Calculated properties

revTPSS gives post-perovskite CaPtO$_{3}$ a bulk modulus of 160 GPa.

rVV10 gives hauerite (manganese disulfide) (Pa-3, #205) a bulk modulus of 130 GPa. In the lab, it shows a bulk modulus of 76 GPa (hauerite, powder, isothermal, static compression).

LDA, Reuss's bound, as under hydrostatic pressure predicts that Ca(OH)2 (P-3m1) has a bulk modulus of 50 GPa. As measured, it has a bulk modulus of 33 GPa.

BEEF-vdW gives rock-salt lanthanum monosulfide (Fm-3m, #225) a bulk modulus of 77 GPa. When it is measured, the bulk modulus is 89 GPa (powder, synchrotron X-ray diffraction in a diamond anvil cell).

PET-OMat, Reuss's bound at 300 K, on a structure that the potential relaxed and DFT didn't gives smithsonite (zinc carbonate) a bulk modulus of 96 GPa. In experiments on ZnCO3 (R-3c), the bulk modulus is 124 GPa (compression equation of state).

rVV10 predicts that rhombohedral lanthanum aluminate has a bulk modulus of 183 GPa. In the lab, it shows a bulk modulus of 177 GPa (rhombohedral perovskite, XRD).

vdW-DF3-opt2, under hydrostatic pressure predicts that geikielite (magnesium titanate) (R-3, #148) has a bulk modulus of 168 GPa. In the lab, MgTiO3 (R-3) shows a bulk modulus of 161 GPa (single crystal, high-pressure single-crystal X-ray diffraction).

revPBE predicts that Bi12TiO20 (I23) has a bulk modulus of 39 GPa.

DFT (LDA) predicts that cubic Laves phase CaAl$_{2}$ has a bulk modulus of 63 GPa. In experiments on it, the bulk modulus is 47 GPa.

vdW-DF3-opt2, Reuss's bound, as under hydrostatic pressure predicts that 2H-MoSe2 (P63/mmc) has a bulk modulus of 41 GPa. When MoSe2 (P63/mmc) is measured, the bulk modulus is 45.7 GPa (2H, high-pressure X-ray diffraction).

r²SCAN+D4 gives C15 GdAl$_{2}$ a bulk modulus of 84 GPa. In the lab, it shows a bulk modulus of 78 GPa.

revTPSS gives NaOsO3 (Pnma) a bulk modulus of 154 GPa. In experiments on it, the bulk modulus is 152 GPa (orthorhombic perovskite, synchrotron XRD compression to 41 GPa).

PBE0 predicts that cubic potassium tetracyanocadmate (Fd-3m, #227) has a bulk modulus of 15 GPa.

revPBE+D3 gives cubic vanadium (Im-3m, #229) a bulk modulus of 207 GPa. Measurements on V (Im-3m) find a bulk modulus of 161.9 GPa (298 K).

vdW-DF3-opt2, Reuss's bound, as under hydrostatic pressure predicts that 2H-tin disulfide (P-3m1, #164) has a bulk modulus of 27 GPa. Experiment gives SnS2 (P-3m1) a bulk modulus of 27.9 GPa.

optB86b-vdW predicts that spinel-type potassium tetracyanomercurate has a bulk modulus of 18 GPa.

SCAN gives rock-salt cesium fluoride a bulk modulus of 28 GPa. In experiments on it, the bulk modulus is 25 GPa (295 K, average of room-temperature measurements in Landolt-Börnstein).

RPBE predicts that Ca5(PO4)3F (P63/m) has a bulk modulus of 68 GPa. In experiments on Ca5(PO4)3F (P63/m), the bulk modulus is 94 GPa (apatite, powder, natural mineral, isotropic compact, extrapolated from high pressure to full density, ultrasonic wave propagation).

optB86b-vdW predicts that Mn5Si3-type pentatitanium trisilicide has a bulk modulus of 144 GPa. In the lab, Ti5Si3 (P63/mcm) shows a bulk modulus of 140 GPa (single crystal, Hill average of elastic constants measured by resonance).

optB88-vdW predicts that B2 TiCo (Pm-3m, #221) has a bulk modulus of 172 GPa. Experiment gives it a bulk modulus of 154 GPa.

DFT-HSE06 gives rock-salt MgS (Fm-3m) a bulk modulus of 80 GPa. As measured, MgS (Fm-3m) has a bulk modulus of 78.9 GPa.

r²SCAN+rVV10 predicts that rock-salt potassium iodide has a bulk modulus of 14 GPa. Experiment gives it a bulk modulus of 11.6 GPa (275 K, isothermal).

optB86b-vdW gives chalcopyrite zinc silicon phosphide (I-42d, #122) a bulk modulus of 88 GPa. When ZnSiP2 (I-42d) is measured, the bulk modulus is 97.5 GPa (powder).

r²SCAN+D3 gives K2Zn(CN)4 (Fd-3m) a bulk modulus of 20 GPa.

LAK gives diaspore (aluminum oxyhydroxide) (Pnma, #62) a bulk modulus of 153 GPa. In the lab, it shows a bulk modulus of 145.3 GPa (ultrasonics by Haussühl).

r²SCAN+D4 gives skutterudite cobalt triarsenide a bulk modulus of 128 GPa. Measurements on it find a bulk modulus of 101 GPa (skutterudite).

BEEF-vdW gives alpha-niobium dioxide (I4$_{1}$/a, #88) a bulk modulus of 201 GPa. When it is measured, the bulk modulus is 234.19 GPa (tetragonal, 296 K, isothermal, Hill average from single-crystal constants, ultrasonic pulse).

revPBE+D3 predicts that dhcp lanthanum (P6$_{3}$/mmc, #194) has a bulk modulus of 26 GPa. As measured, it has a bulk modulus of 24.3 GPa (300 K).

optB86b-vdW predicts that Ti$_{2}$InC MAX phase has a bulk modulus of 136 GPa. Experimentally, it has a bulk modulus of 148 GPa (MAX phase).

BLYP gives cadmium telluride a bulk modulus of 29 GPa. Measurements on CdTe (F-43m) find a bulk modulus of 42.4 GPa (cubic, 298 K).

DFT-PBEsol gives MgAl2O4 spinel (Fd-3m) a bulk modulus of 190 GPa. In experiments on MgAl2O4 (Fd-3m), the bulk modulus is 191 GPa (normal spinel, powder).

vdW-DF3-opt2, under hydrostatic pressure gives hausmannite (manganese(II,III) oxide) a bulk modulus of 128 GPa. Experiment gives it a bulk modulus of 137.4 GPa.